C3 Ge11 (space group Cm, monoclinic) / r2SCAN / volume: 17.6 Å³ per atom
Cl3 Cs1 Sr1 (space group Cmcm, orthorhombic), (100) plane strained biaxially by +0.75% / PBEsol / mh* (harmonic average over directions): 1.701 m0 / elastic strain energy: 0.063 meV atom⁻¹ / mean in-plane stress σ∥ (positive = tensile): 0.330 GPa
C2 Si1 Ta1 (space group P3m1, trigonal) / PBE / near-Fermi-level density of states (DOS, window half-width ≈ 0.4 eV): 0.355 states/eV per atom
GaAlNAs (space group P-6m2) / PBE / density: 4.436 g/cm³ / average nearest-neighbour interatomic distance: 2.292 Å / lattice parameter a: 3.969 Å / lattice parameter c: 5.094 Å / mean As-site bond distance (CN = 5): 2.394 Å
Mo3 S5 Se3 Ti1 (space group P3m1, trigonal), same cell size and shape as Hf3TiS5Se3 / rVV10 / average nearest-neighbour interatomic distance: 2.541 Å / mean Mo-site bond distance (CN = 6): 2.563 Å
rutile-type IrO2 / RPBE (remark: without LO-TO splitting) / highest phonon wavenumber at q = 0 (without LO–TO splitting): 704 cm^-1; vs measured: highest zone-centre phonon 752 cm⁻¹ (rutile, A1g, highest of Raman-active modes only, Raman scattering)
Al1 As1 Ga2 Sb2 (space group P3m1, trigonal) / PBEsol / lowest zone-centre optic mode frequency (negative when imaginary): 40.70 cm^-1
LaCl (space group R-3m) / r2SCAN+D3(BJ) / volume: 32.6 Å³ per atom
WC-type NbN / SevenNet-0 (machine-learned potential) / volume: 11.1 Å³ per atom; vs measured: volume 10.44 Å³/atom (diffraction)
Au1 B2 C2 Li1 (space group P-3m1, trigonal) / PBE / density: 6.005 g/cm³ / average nearest-neighbour interatomic distance: 1.889 Å / lattice parameter a: 2.719 Å / lattice parameter c: 10.78 Å / mean Au-site bond distance (CN = 18): 3.547 Å
FePtPdNi (space group Pmmm) / LAK / net magnetization: 1.26 μB/atom
fcc Sc / PBEsol / volume: 23.6 Å³ per atom; vs measured: volume 23.41 Å³/atom (diffraction)
Se4 Ti1 Zr1 (space group I-4m2, tetragonal), [100] axis strained by +3%, remaining dimensions unchanged / PET-MAD-S 1.6 (machine-learned potential) / elastic strain energy: 11.50 meV atom⁻¹ / stress along the uniaxial loading direction (positive for tension): 4.743 GPa
CsCl-type ScAl / LDA / volume: 18.1 Å³ per atom
TiAl3 (space group C2/m) / PBEsol / computed band gap: 0.00 eV; vs measured: TiAl3 (phase not stated): band gap 0 eV (metallic, no gap)
SiGe7 (space group Amm2), +3.6% shear strain between [100] and [010] / LDA / elastic strain energy: 3.781 meV atom⁻¹ / shear component of the stress tensor: 1.563 GPa
S4 Sn1 Ti1, 2D sheet, same cell size and shape as ZrSnS4 / PBE / VBM depth below vacuum: 6.62 eV
MnFe2PtNi8 (space group Pmm2) / PBEsol / formation enthalpy: -0.11 eV atom⁻¹
Cu2 Nb4 O11 (space group C2/m, monoclinic) / SevenNet-0+D3(BJ) (machine-learned potential) / lowest zone-centre optic mode frequency (negative when imaginary): 35.22 cm^-1
Cr1 Fe1 Pd1 Pt1 (space group Pmm2, orthorhombic), under +3.38% shear between [001] and [010] / PBEsol / average nearest-neighbour interatomic distance: 2.622 Å / distance from iron to the closest atom in its first coordination shell: 2.620 Å / d_max from Fe to its first coordination shell: 2.698 Å
Au7In3Sn2Bi3 (space group P3m1) / PET-OMAD-S (machine-learned potential) / formation enthalpy: -0.06 eV atom⁻¹
As1 Au1 Cu2 Te4 (space group P-42m, tetragonal) / PW91 / formation enthalpy: 0.15 eV atom⁻¹
Cs2BaPbCl6 (space group P4/mmm) / HSE06@PBE / computed band gap: 3.59 eV
L10 AuCu / PBEsol / lowest zone-centre optic mode frequency (negative when imaginary): 143.0 cm^-1
Al2 Rh1 Ru1 (space group P4/mmm, tetragonal) / r2SCAN / computed band gap: 0.00 eV
Al1 Ga4 P5 (space group I-4m2, tetragonal) / HSEsol / computed direct gap Eg,dir: 2.213 eV
Cd1 F4 Pb1 (space group P4/mmm, tetragonal), uniaxial strain ε = +1.5% along [110] / PW91 / me*: 0.51 m0
Al2 In1 N5 Sc2 (space group R-3m, rhombohedral), under +3% shear between [11-20] and [1-100] / PBE (remark: doubtful) / me*: 0.40 m0
Mo1 N2 Ti1 (space group P-6, hexagonal), (0001) plane strained biaxially by +0.8% / r2SCAN / volume: 10.7 Å³ per atom
Lu2TaNbO8 (space group P2), -1.2% biaxial strain in the (010) plane / PBE (remark: doubtful) / me*: 3.52 m0
Ge3 O8 Si1 (space group C2, monoclinic), (001) plane strained biaxially by -1% / r2SCAN / lattice parameter a: 6.976 Å / length of lattice vector b: 6.968 Å / lattice parameter c: 7.052 Å / density: 3.623 g/cm³ / average nearest-neighbour interatomic distance: 1.694 Å / distance from silicon to the closest atom in its first coordination shell: 1.621 Å
Ca2 F1 N1 (space group P-3m1, trigonal) / LAK (remark: without LO-TO splitting) / highest phonon wavenumber at q = 0 (without LO–TO splitting): 539 cm^-1